First-principles data

Q: What does HSEsol give for MnGe₂ in C2/m?
A: The calculated electronic band gap is 0.00 eV.

Task: estimate the PBEsol+DMFT result for ilmenite LN.
Answer: calculated electronic band gap 4.97 eV
In experiments on LiNbO3 (ferroelectric, congruent, R3c), the optical gap is 3.94 eV (UV-VIS absorption).

Q: What does TM give for Sr₂RhZn in P2₁/m?
A: The calculated electronic band gap is 0.00 eV.

Q: What does PBEsol+SOC give for RbNaPb₂Sb₂ in P3m1?
A: The calculated electronic band gap is 0.00 eV.

Q: What does PBEsol give for V3MnGa2C2 in P3m1?
A: The calculated electronic band gap is 0.00 eV.

Q: What does HSE06 give for GeAs₄STe₆ in P3̄m1?
A: The calculated electronic band gap is 0.49 eV.

Q: What does HSE06+D3(BJ) give for SnPt₃S₃Se₅ in Pm (-1% biaxial strain in the (001) plane)?
A: The calculated electronic band gap is 0.97 eV.

Task: estimate the HSE06 result for Sc₆Ru₄FeCo in P4/mmm (+2% uniaxial strain along [100]).
Answer: calculated electronic band gap 0.00 eV

Q: What does HSE06 give for BaCa2GaO4F in I4/mcm?
A: The calculated electronic band gap is 5.90 eV.

Task: estimate the HSE06 result for CoCu₃C₆N₆ in P3̄1m.
Answer: calculated electronic band gap 4.26 eV

Q: What does r²SCAN give for MoNi7 in P-6m2?
A: The calculated electronic band gap is 0.00 eV.

Task: estimate the HSE06+D3(BJ) result for CuAgIrBr₆ in R3 (-1.2% biaxial strain in the (0001) plane).
Answer: calculated electronic band gap 0.00 eV

Q: What does HSE06+D3 give for Na₂H₁₆SO₁₂ in P1̄ (+1.5% biaxial strain in the (001) plane)?
A: The calculated electronic band gap is 7.08 eV.

Task: estimate the HSE06 result for CrAu₄ in I4/m (spins parallel).
Answer: calculated electronic band gap 0.00 eV

Task: estimate the HSE06 result for Ag in Im-3m (+3.6% uniaxial strain along [001]).
Answer: calculated electronic band gap 0.00 eV
When unstrained Ag (phase not stated) is measured, the band gap is 0 eV (a metal, no gap).

Task: estimate the LDA (VWN) result for MgSn₂Bi₂ in R3̄m.
Answer: calculated electronic band gap 0.00 eV

Task: estimate the GFN1-xTB (tight binding) result for GeSi13 in Cm.
Answer: calculated electronic band gap 0.39 eV

Task: estimate the HSE03 result for Pb₂AuO₂I in R3̄m.
Answer: calculated electronic band gap 2.40 eV

Q: What does PBEsol+SOC give for ScCu₅Sb in P4/mmm?
A: The calculated electronic band gap is 0.00 eV.

Q: What does MGGAC give for W2Pd3Pt3 in C222?
A: The calculated electronic band gap is 0.00 eV.

Task: estimate the MVS result for LiNbS₂ in P6̄m2.
Answer: calculated electronic band gap 0.61 eV

Q: What does r²SCAN give for EuCu₂Al₃ in P6/mmm?
A: The calculated electronic band gap is 0.00 eV.

Q: What does HSEsol give for Ag₂Al in Pmmn?
A: The calculated electronic band gap is 0.00 eV.

Q: What does v2-sregTM give for Ga5N2P2As in C2221?
A: The calculated electronic band gap is 0.81 eV.